Task: estimate the r2SCAN+rVV10 result for trigonal Zr<sub>2</sub>PI<sub>2</sub> (P-3m1).
Answer: energy above competing phases -49 meV/atom and states at Fermi level 0.23 per eV per atom

Task: estimate the r²SCAN result for Sm3(BO3)S3 (P-1) (remark: 4f moments left out).
Answer: magnetic moment 0.00 μB per atom

Task: estimate the HSE result for Ba2YVO6 (Fm-3m).
Answer: calculated band gap 2.84 eV

Task: estimate the PBEsol, harmonic result for trigonal SrMgBiH (P3m1) (element: Sr).
Answer: lowest optical phonon at Γ (negative if imaginary) by PBEsol 82 cm⁻¹, highest phonon at Γ without the LO shift by PBEsol 980 cm⁻¹, lowest phonon among the waves that double the cell (negative if imaginary) by PBEsol 24 cm⁻¹, most imaginary phonon (negative, or 0 if there is none) by PBEsol 0 cm⁻¹, top of the phonon spectrum by PBEsol 1069 cm⁻¹ and mean phonon frequency by PBEsol 274 cm⁻¹

Task: estimate the r2SCAN, of the electrons alone, at long wavelengths result for Mg3(BO3)2 (Pnnm).
Answer: refractive index 1.658 and birefringence 0.019
Experimentally, Mg3(BO3)2 (Pnnm) has a refractive index of 1.652 (single crystal, at 589 nm, least principal value).

Task: estimate the r²SCAN result for Rb2LiVO4 (Cmc21).
Answer: volume 16.9 Å³ per atom
As measured, Rb2LiVO4 (Cmc21) has a volume of 17.05 Å³/atom (diffraction).

Task: estimate the r²SCAN result for Ni2In-type SrH<sub>2</sub>.
Answer: mobility with 10¹⁹ holes per cm³ at 300 K by AMSET 255 cm²/(V s)

Task: estimate the r²SCAN result for B20 NiSi (P2<sub>1</sub>3).
Answer: density 6.48 g/cm³, energy above competing phases 108 meV/atom, cohesive energy 5.03 eV/atom and states at Fermi level 0.30 per eV per atom
Experiment gives NiSi (B31 (MnP type), Pnma) a density of 5.86 g/cm³.

Task: estimate the r2SCAN+rVV10 result for Cs2SnSe3 (C2/m).
Answer: static dielectric constant 7.4

Task: estimate the r²SCAN result for Ba3Ti3O6(BO3)2 (P31m).
Answer: formation energy -3.22 eV per atom

Q: What does r²SCAN give for orthorhombic PtSnS (Pca2<sub>1</sub>)?
A: The formation energy is -0.66 eV per atom.

Q: What does PET-MAD, by heating in classical dynamics give for triclinic Li<sub>2</sub>SeCl<sub>6</sub> (P1) (temperature: 400)?
A: The temperature of its mean structure's first change of symmetry in dynamics under a universal potential is 112 K.